Computed values

Formula; Space group; System; Method; Remark; Result; observed
EuNi2Ga; P6_3/mmc; -; DFT (PBEsol); -; lowest zone-center optical phonon frequency (negative if imaginary) 50.14 1/cm; -
SnSi3O6; R3; -; rev-vdW-DF2; -; lowest zone-center optical phonon frequency (negative if imaginary) 142.8 1/cm; -
In3GaTa4O16; C2; in the In3GaV4O16 lattice; LDA+U; -; CBM effective mass 1.04 m0; -
Zn2Al2S2Se3; P-3m1; -; HSE06+D3(BJ); -; CBM effective mass 0.30 m0; -
MoIrAu; P2_1/m; -; DFT (r2SCAN); -; "D_calc 17.35 g/cm³; avg. NN distance rNN 2.721 Å; lattice constant a 4.821 Å; cell length b 4.564 Å; cell parameter along the c axis 4.859 Å; lattice parameter β (conventional cell) 119.7 degrees"; -
Ge3Si; P2_1/m; biaxially strained by +1% in the (001) plane; hybrid DFT (HSE06); -; calculated minimum direct band gap 0.512 eV; -
ScIr2Cd; Fm-3m; -; mBEEF; -; "density of states within about 0.2 eV of the Fermi energy 0.505 states/eV per atom; mean Fermi speed 6.356 10⁵ m/s"; -
Ti2Mn2VFeAl2; P-4m2; -; DFT (r2SCAN); doubtful; formation energy from the elements -0.3 eV/atom; -
Sc2SbBi; R-3m; -; optB88-vdW; -; calculated electronic band gap 0.0 eV; -
C4H12Br6O4Ta2; P-1; -; r²SCAN+D3(BJ)-ATM; -; volume per atom 15 A^3/atom; volume 14.38 Å³/atom (100 K, diffraction)
GaBiSe2; C2/c; -; DFT (r2SCAN); -; volume per atom 26 A^3/atom; -
CaSiSe3; Pm-3m; -; MACE-MPA-0 (machine-learned potential); without LO-TO splitting; ω_max(Γ) 147 1/cm; -